Computed values

At the GGA-PBEsol level, ScVCu4Ga2 in P4/mmm (remark: not the ground state) shows a volume of 13.8 Å³ per atom.

According to r²SCAN+rVV10, Li2ThBi2 in P-3m1 has a volume of 28.4 Å³ per atom.

At the GGA-PBEsol level, Mo₂W₃Ta₂ in R3̄m (-2% biaxial strain in the (0001) plane) shows a volume of 15.8 Å³ per atom.

Experiment gives Sr2PbO4 (Pbam) a volume of 15.47 Å³/atom (diffraction). At the r2SCAN meta-GGA level, strontium orthoplumbate (Sr₂PbO₄) in P2₁/c shows a volume of 17.2 Å³ per atom.

According to GGA-PBEsol, InCu₆V in P4/mmm (remark: not the ground state) has a volume of 12.8 Å³ per atom.

At the r2SCAN meta-GGA level, TaBiBa₂O₆ in Amm2 shows a volume of 16.9 Å³ per atom.

According to MACE-MPA-0 (machine-learned potential), RbCs₂AsF₆ in Fm3̄m has a volume of 22.0 Å³ per atom.

At the rev-vdW-DF2 level, TiNb2MoS8 in Imm2 shows a volume of 18.8 Å³ per atom.

At the GGA-PBEsol level, Hf5Pd in Cmmm shows a volume of 20.1 Å³ per atom.

At the r²SCAN+D3(BJ) level, CuAs₂O₆ in P1̄ (-2.4% uniaxial strain along [010]) shows a volume of 13.3 Å³ per atom.

At the rev-vdW-DF2 level, Al₆Se₅S in P3m1 (at 1 GPa) shows a volume of 23.7 Å³ per atom.

According to r²SCAN+rVV10, ZrSnSe2Te2 in P2/m has a volume of 29.7 Å³ per atom.